First-principles data

| crystal | space group | system | functional | remark | result | experiment |
|---|---|---|---|---|---|---|
| CsAlO2 | Fd-3m | - | DFT-LDA | - | volume 16.4 Å³ per atom | volume 16.60 Å³/atom (diffraction) |
| hcp Cu | - | (0001) face, 4.2 Å slab | DFT-LDA | - | surface energy 2.22 J/m² | Cu (Fm-3m): mean surface energy 1.65 J/m² (solid-vapour) |
| rhombohedral NbTaCN | R3m, #160 | neutral Vac_C, 28-atom host supercell, chemical potentials taken from the elemental phases | GGA-PBEsol | - | formation energy 1.03 eV | - |
| monoclinic Bi2Sn2Ni3 | C2/m, #12 | (110) face, 7.7 Å slab | GGA-PBEsol | - | surface energy 0.94 J/m² | - |
| hexagonal Sn3Si3N8 | P-6, #174 | O_N (next to 3 Si), substituted fraction x = 1/16 | PBEsol0 | - | calculated widest gap near the Fermi level 2.112 eV; calculated gap between filled and empty levels 0.000 eV | - |
| monoclinic BiSbSeTe2 | C2/m, #12 | 2D form, 1-layer | HSE06@PBE | - | calculated band gap 1.17 eV | - |
| Al8Te4SeS3 | - | sheet | r²SCAN | doubtful | ionization potential 5.31 eV | - |
| triclinic PtSn3S8 | P-1, #2 | - | optB88-vdW | - | calculated widest gap near the Fermi level 0.912 eV; calculated gap between filled and empty levels 0.912 eV | - |
| trigonal GaBP2 | P3m1, #156 | (11-20) face, 3.5 Å slab | HSE06@PBE | - | calculated band gap 1.97 eV | - |
| Ga3AlAs4 | P-4m2 | Sn substituting for Ga (site 2 of 2), under +1% of biaxial strain in the (001) plane, 8.33% Sn | GGA-PBE | - | calculated widest gap near the Fermi level 0.576 eV; calculated gap between filled and empty levels 0.000 eV | Ga0.75Al0.25As (alloy, F-43m): band gap 1.81 eV (film, 300 K, direct, reflectivity) |
| rhombohedral TaHfC2 | R-3m, #166 | neutral Vac_Ta, calculated in a cell of 32 atoms | GGA-PBE | - | mean outward shift of the defect site's first shell of neighbours 0.062 Å; largest shift of a host atom 0.069 Å | - |
| trigonal Se | P3221 | under +1.6% of biaxial strain in the (0001) plane | GGA-PBEsol | - | calculated widest gap near the Fermi level 0.558 eV; calculated gap between filled and empty levels 0.558 eV | unstrained Se (P3121): band gap 1.74 eV |
| zinc-blende SiGe | - | (110) face, H-terminated 9.9 Å slab | GGA-PBE | - | surface energy relative to the bulk and H2 molecules 0.215 J/m² | - |
| In2S3 | - | 2D form | HSE | - | ionization potential 7.51 eV | - |
| monoclinic ZrHfCl8 | P2, #3 | - | PET-MAD-S 1.6+D3(BJ) (machine-learned potential) | - | bulk modulus 12 GPa | - |
| cubic K4Br3Cl | Im-3m, #229 | neutral K_i, calculated in a cell of 32 atoms | r²SCAN | - | calculated widest gap near the Fermi level 4.912 eV; calculated gap between filled and empty levels 0.000 eV | - |
| orthorhombic NiFeB2 | Amm2, #38 | (010) face, 5.7 Å slab | GGA-PBEsol | - | net magnetic moment 0.21 μB per atom | - |
| hexagonal Mo3TaS8 | P-6m2, #187 | Cl_S (site 1 of 4), substituted fraction x = 1/24 | PET-MAD-S 1.6 (machine-learned potential) | doubtful: it includes the strain energy of another functional's geometry | substitution energy -0.64 eV | - |
| ZrGe | - | film with its surfaces parallel to the (10-10) planes, ~10 Å thick, outermost Ge replaced by Al | GGA-PBEsol | - | work function 3.83 eV | - |
| In5P2As2Sb | I-4m2 | - | DFT-LDA | - | shear modulus (Hill average) 27.88 GPa; Young's modulus (Hill average) 72.49 GPa; elastic constant C11 103.9 GPa; elastic constant C12 29.90 GPa; elastic constant C13 47.91 GPa; elastic constant C33 84.19 GPa | - |
| trigonal GeSi3C3Sn | P3m1, #156 | neutral C_Si (site 1 of 3), calculated in a cell of 32 atoms | GGA-PBEsol | - | mean outward shift of the defect site's first shell of neighbours -0.117 Å; largest shift of a host atom 0.985 Å | - |
| tetragonal Mo2W2Ta | I4/mmm, #139 | (110) face, 9.0 Å slab | GGA-PBE | - | work function 4.61 eV | - |
| hexagonal BN | P-6m2, #187 | C_N (site 2 of 2), substituted fraction x = 1/18 | r²SCAN+rVV10 | - | net spin moment of the cell 0.999 μB; largest spin moment on one atom 0.315 μB | - |
| monoclinic Au2P3 | C2/m, #12 | As_P (3-fold site), substituted fraction x = 1/18 | GGA-PBEsol | - | calculated gap between filled and empty levels 0.000 eV | - |